First-principles data

Q: What does r2SCAN+rVV10 give for TlLaCd₃Se₅ (P3m1, no. 156)?
A: The atomic volume is 29.7 A^3/atom.

Q: What does DFT (PBEsol) give for Os₂Be₃Si (C2, no. 5)?
A: The atomic volume is 10.7 A^3/atom.

Q: What does r2SCAN meta-GGA give for LaOF (F-43m)?
A: The atomic volume is 15.8 A^3/atom.
Measurements on LaOF (R-3m) find a volume of 15.96 Å³/atom (diffraction).

Q: What does r2SCAN+D4 give for Ga(NH₃)F₂ (P1, no. 1)?
A: The atomic volume is 10.9 A^3/atom.

Task: estimate the r2SCAN meta-GGA result for NbCoB (Pnma, no. 62).
Answer: atomic volume 10.8 A^3/atom

Task: estimate the r2SCAN+rVV10 result for Cs₂GeCl₂F₄ (I4/mmm, no. 139).
Answer: atomic volume 21.7 A^3/atom

Task: estimate the r2SCAN meta-GGA result for Tl2HgGeS4 (I-42m).
Answer: atomic volume 25.4 A^3/atom

Q: What does HSE06 hybrid DFT give for thiogallate-type Hg₂GeSe₄?
A: The atomic volume is 27.4 A^3/atom.
Experiment gives it a volume of 25.93 Å³/atom (diffraction).

Task: estimate the r2SCAN+rVV10 result for Pb₅Te₃I₄ (P1̄, no. 2).
Answer: atomic volume 39.6 A^3/atom

Q: What does r2SCAN meta-GGA give for Nb₂FeB₂ (P4/mbm, no. 127)?
A: The atomic volume is 11.4 A^3/atom.

Q: What does r2SCAN+D4 give for scandium(III) bromide (ScBr₃) (C2/m, no. 12)?
A: The atomic volume is 30.9 A^3/atom.

Q: What does r2SCAN+rVV10 give for sodium triborate (NaB₃O₅) (Pnma, no. 62)?
A: The atomic volume is 11.8 A^3/atom.
In experiments on NaB3O5 (P21/c), the volume is 11.12 Å³/atom (diffraction).

Q: What does r2SCAN+rVV10 give for K₂PdH₃ (Immm, no. 71)?
A: The atomic volume is 16.5 A^3/atom.

Q: What does r2SCAN meta-GGA give for DyBiOS₂ (P4/nmm, no. 129)?
A: The atomic volume is 21.5 A^3/atom.

Q: What does r2SCAN+rVV10 give for CsPdPtSe₃ (C2/m, no. 12)?
A: The atomic volume is 27.7 A^3/atom.

Task: estimate the r2SCAN+rVV10 result for AgCu₂VTe₄ (P4̄2m, no. 111).
Answer: atomic volume 26.9 A^3/atom

Task: estimate the r2SCAN meta-GGA result for LaNiZn (P-62m).
Answer: atomic volume 19.7 A^3/atom

Task: estimate the r2SCAN meta-GGA result for Dy₂InGe₂ (P4/mbm, no. 127).
Answer: atomic volume 22.5 A^3/atom
In experiments on it, the volume is 22.20 Å³/atom (120 K, diffraction).

Q: What does r2SCAN meta-GGA give for CaYRu₄Si₄ (P4/mmm, no. 123)?
A: The atomic volume is 16.7 A^3/atom.

Q: What does r2SCAN meta-GGA give for Zr₂RhH (I4/mcm, no. 140)?
A: The atomic volume is 15.3 A^3/atom.

Task: estimate the r2SCAN meta-GGA result for YRu₂B₂C (I4/mmm, no. 139).
Answer: atomic volume 12.3 A^3/atom

Task: estimate the r2SCAN+rVV10 result for SrPb₂As₂ (P3̄m1, no. 164).
Answer: atomic volume 30.8 A^3/atom

Task: estimate the r2SCAN meta-GGA result for ordered NaMg₀.₅Cd₀.₅F₃ (R3, no. 146).
Answer: atomic volume 12.9 A^3/atom

Task: estimate the r2SCAN meta-GGA result for Ca2ErGa3 (Cmcm).
Answer: atomic volume 24.8 A^3/atom

Q: What does r2SCAN meta-GGA give for tetragonal hafnium(II) hydride?
A: The atomic volume is 8.6 A^3/atom.
In the lab, it shows a volume of 8.77 Å³/atom (diffraction).

Task: estimate the r2SCAN+rVV10 result for Cs₂CuNbTe₄ (Fddd, no. 70).
Answer: atomic volume 38.8 A^3/atom

Q: What does r2SCAN+rVV10 give for CaZnOS (P63mc)?
A: The atomic volume is 17.1 A^3/atom.

Q: What does r2SCAN meta-GGA give for nickel digermanide (NiGe₂) (Cmce, no. 64)?
A: The atomic volume is 14.8 A^3/atom.

Q: What does r2SCAN meta-GGA give for Nb₂N₃ (C2/c, no. 15)?
A: The atomic volume is 11.9 A^3/atom.

Q: What does r2SCAN+rVV10 give for PdGeO₃ (Pmma, no. 51)?
A: The atomic volume is 12.4 A^3/atom.

Q: What does r2SCAN meta-GGA give for Nb₂In₇C (R3m, no. 160)?
A: The atomic volume is 22.0 A^3/atom.

Task: estimate the r2SCAN meta-GGA result for HfGeS (P4/nmm, no. 129).
Answer: atomic volume 17.4 A^3/atom
In the lab, it shows a volume of 17.25 Å³/atom (diffraction).